* tetragonal SrPtTe in I4<sub>1</sub>md, No. 109: HSE06 average volume per atom 26.9 Å3/atom
* monoclinic SnSi<sub>2</sub>Ge<sub>3</sub> in Cm, No. 8, under biaxial strain of +2% in the (001) plane, other dimensions fixed: HSE06 calculated smallest valence-to-conduction band gap at the same k-point 0.970 eV, energy difference ΔE with respect to the unstrained lattice 10.16 meV per atom, average of the two in-plane principal stresses (tension taken as positive) 3.293 GPa
* CaZn2P2 in P-3m1, +4.5% uniaxial strain along [11-20], other dimensions held: r²SCAN energy difference ΔE with respect to the unstrained lattice 17.54 meV per atom, uniaxial stress (tension positive) 6.224 GPa
* orthorhombic TaCoIrAl in Pmmm, No. 47, with the lattice vectors of TaRuIrAl: r²SCAN (remark: without LO-TO splitting) ω<sub>max</sub>(Γ) 317 cm-1
* rhombohedral SnPS<sub>3</sub> in R-3, No. 148: HSE06 calculated bandgap 2.11 eV
* ZnSe in I4/m: r²SCAN mass per unit volume 4.438 g/cm³, mean NN distance 2.408 angstrom, a-axis lattice constant 10.38 angstrom, lattice parameter c 4.008 angstrom, average nearest-neighbor distance at the 4-coordinate Se site 2.468 angstrom [expt.: ZnSe (cubic, F-43m): density = 5.26 g/cm³]
* ZrTiAg in P4/mmm: PBEsol electrical resistivity at 300 K 40.8 μΩ·cm
* L12 Cu3Ag in Pm-3m: LDA elastic stiffness c12 157.5 GPa, elastic stiffness c44 91.61 GPa, isotropic Poisson ratio (VRH) 0.355, longitudinal wave velocity of the polycrystalline aggregate 4.969 km/s, v<sub>t</sub> (polycrystal) 2.353 km/s, elastic-constant Debye temperature T<sub>D</sub> 342.1 K
* trigonal ordered Al<sub>0.25</sub>In<sub>0.375</sub>Ga<sub>0.375</sub>N in P3m1, No. 156: PET-OMAD-S (machine-learned potential) formation energy per atom -0.53 eV atom⁻¹
* orthorhombic ordered Sr<sub>0.5</sub>Ca<sub>0.5</sub>I<sub>2</sub> in Cmmm, No. 65: r²SCAN a-axis lattice constant 10.72 angstrom, lattice parameter b 10.73 angstrom, lattice parameter c 4.791 angstrom, mass per unit volume 3.828 g/cm³, mean NN distance 3.171 angstrom, mean separation ⟨d⟩ between strontium and its 6 closest neighbors 3.277 angstrom
* Ca3Zn2Ga in P4/mmm, +1% biaxial strain in the (100) plane: MS-B86bl average volume per atom 25.7 Å3/atom
* Cu2HgSnTe3Se in Cm, #8: MACE-MPA-0 (machine-learned potential) v<sub>t</sub> (polycrystal) 1.572 km/s, elastic-constant Debye temperature T<sub>D</sub> 169.3 K
* rhombohedral MgSnCl<sub>6</sub> in R-3, No. 148: PBEsol (remark: without LO-TO splitting) ω<sub>max</sub>(Γ) 300 cm-1
* monoclinic ordered WAl<sub>0.5</sub>Ga<sub>0.5</sub>S<sub>4</sub> in Cm, No. 8: r2SCAN+SOC average volume per atom 19.2 Å3/atom
* tetragonal Nb<sub>3</sub>MoRu<sub>2</sub> in P4/mmm, No. 123: PET-OMat-S (machine-learned potential) formation energy per atom -0.18 eV atom⁻¹
* rhombohedral MnSiO<sub>3</sub> (manganese metasilicate) in R-3, No. 148, (0001)-plane biaxial strain: +0.8%: r²SCAN largest atomic spin magnetic moment 4.271 μ_B, energy difference ΔE with respect to the unstrained lattice 1.805 meV per atom, average of the two in-plane principal stresses (tension taken as positive) 3.792 GPa
* tetragonal V<sub>4</sub>RhAu<sub>3</sub> in I4/mmm, No. 139, with the lattice vectors of Ta<sub>4</sub>RhAu<sub>3</sub>: r²SCAN total magnetic moment per atom 0.97 μ_B/atom
* Cu3Au-type TaIr<sub>3</sub>, 8 GPa: LDA (remark: without LO-TO splitting) ω<sub>max</sub>(Γ) 191 cm-1
* monoclinic NaNiO<sub>2</sub> (sodium nickel oxide) in P2<sub>1</sub>/c, No. 14: BEEF-vdW DOS near E<sub>F</sub> (about ±0.4 eV) 0.286 states/eV per atom, spin polarisation near the Fermi level 85.91 %, largest atomic spin magnetic moment 0.739 μ_B [expt.: NaNiO2 (monoclinic Jahn-Teller distorted layered structure, C2/m): ordered moment = 1 μB (powder, for Ni, neutron diffraction)]
* rhombohedral Au<sub>2</sub>InCuSb<sub>2</sub> in R3m, No. 160: r²SCAN formation energy per atom 0.00 eV atom⁻¹
* Na2H2SSe in Pm: revPBE0 calculated smallest valence-to-conduction band gap at the same k-point 4.802 eV
* orthorhombic CsNiH in Cmcm, No. 63: PET-MAD-S 1.6 (machine-learned potential) (remark: without LO-TO splitting) ω<sub>max</sub>(Γ) 1427 cm-1
* tetragonal MoNi<sub>2</sub>Ga in P4/mmm, No. 123, with the lattice vectors of MoNi<sub>2</sub>Al: PBEsol bulk resistivity × MFP, c direction 9.572 10⁻¹⁶ Ω m²
* orthorhombic Co<sub>3</sub>Al<sub>2</sub>Ge<sub>2</sub> in Immm, No. 71: PBEsol formation energy per atom -0.40 eV atom⁻¹
* orthorhombic YPd in Cmcm, No. 63: PBEsol DOS near E<sub>F</sub> (about ±0.2 eV) 0.677 states/eV per atom, mean Fermi velocity ⟨v<sub>F</sub>⟩ 4.656 10⁵ m/s
* cubic VGe in P2<sub>1</sub>3, No. 198: r²SCAN electrical resistivity at 300 K 31.2 μΩ·cm
* tetragonal ZnInGaSe<sub>4</sub> in I-4, No. 82: WC hole effective mass m<sub>h</sub>* harmonically averaged over directions 0.227 mₑ, excess enthalpy over a mechanical mixture of I-42m ZnIn<sub>2</sub>Se<sub>4</sub> and I-42m ZnGa<sub>2</sub>Se<sub>4</sub> -1.445 meV per atom
* rhombohedral GeBi<sub>2</sub>Te<sub>4</sub> in R-3m, No. 166, -3.6% strain applied along the [1-100] axis: LDA (remark: without LO-TO splitting) ω<sub>max</sub>(Γ) 157 cm-1 [expt.: unstrained GeBi2Te4 (R-3m): highest zone-centre phonon = 152 cm⁻¹ (single crystal, 300 K, Raman scattering)]
* HfZr3Ge4 in Cm: PBEsol formation energy per atom -0.85 eV atom⁻¹
* triclinic PN<sub>2</sub>F<sub>5</sub> in P1, No. 1, 1.5 GPa: SevenNet-l3i5+D3(BJ) (machine-learned potential) (remark: doubtful: it relaxed to a cell whose proportions differ from the given one's by over 8%) frequency of the lowest Γ-point optical mode (negative values denote imaginary frequencies) 49.50 cm-1
* triclinic ordered Cs<sub>0.75</sub>Rb<sub>0.25</sub>AsH in P1, No. 1, 3 GPa: MACE-MPA-0+D3(BJ) (machine-learned potential) average volume per atom 22.7 Å3/atom
* LiNbO3-type magnesium titanate in R3c, No. 161, -1.5% strain applied along the [0001] axis: PBEsol calculated bandgap 3.44 eV [expt.: unstrained MgTiO3 (R-3): band gap = 3.7 eV (298 K)]